We ran HSE06 on Ga2SbP (I-42d) and found that its calculated VBM–CBM gap is 1.6 eV.
We ran r2SCAN on orthorhombic PNO (#24) and found that its longest P–neighbour distance in the first coordination sphere is 1.596 Å.
When CsAuBr6 (R-3) is calculated with PBEsol, the volume is 31 A^3/atom.
When rhombohedral KTlPb2Br6 (potassium thallium lead bromide) (#146) (on the lattice of KTlSn2Br6) is calculated with HSE06 (remark: without LO-TO splitting), the top zone-centre optical mode is 142 1/cm.
We ran r²SCAN+rVV10 on monoclinic ZrSnSe2Te2 (#10) and found that its lowest q = 0 optical phonon frequency ν_opt (minus sign if imaginary) is 28.69 1/cm.
When rhombohedral Ag-Zn-Al compound Ag2Zn3Al (#166) is calculated with PET-MAD-S 1.6 (machine-learned potential), the volume is 15 A^3/atom.
When TiZr4 (R-3m) is calculated with HSE06, the volume is 22 A^3/atom.
We ran PBEsol on ScCo2Hf (Fm-3m) and found that its heat of formation is -0.4 eV atom⁻¹.
When orthorhombic Ti-Co-Ir-Al compound Ti3CoIr2Al6 (#65) is calculated with r2SCAN, the lowest q = 0 optical phonon frequency ν_opt (minus sign if imaginary) is 104.7 1/cm.
When tetragonal AgAlS2 (silver aluminum sulfide) (#84) is calculated with HSE06, the heat of formation is -0.9 eV atom⁻¹.
We ran r2SCAN on orthorhombic Fe-Al compound FeAl (#74) and found that its longest Fe–neighbour distance in the first coordination sphere is 3.132 Å.
In the lab, unstrained InTaO4 (P2/c) shows a volume of 11.98 Å³/atom (diffraction). When orthorhombic InTaO4 (indium tantalum oxide) (#65) (+4.5% biaxial strain in the (001) plane) is calculated with AM05, the volume is 13 A^3/atom.
We ran PBEsol on KAgRbIrH6 (F-43m) (remark: without LO-TO splitting) and found that its top zone-centre optical mode is 2254 1/cm.
We ran r2SCAN on CsRbLi2Se2 (P4mm) and found that its directionally averaged hole effective mass (harmonic mean) is 0.982 mₑ.
When rhombohedral InFeB2O6 (#148) is calculated with PBEsol (remark: not the ground state; doubtful), the electron band mass is 3.18 mₑ.
When AgAl3As2Te2 (P-4m2) (+0.8% biaxial strain in the (100) plane) is calculated with r²SCAN+D3(BJ) (remark: doubtful), the average high-frequency dielectric constant is 8.024 and the long-wavelength refractive index n_∞ averaged over polarisation directions is 2.833.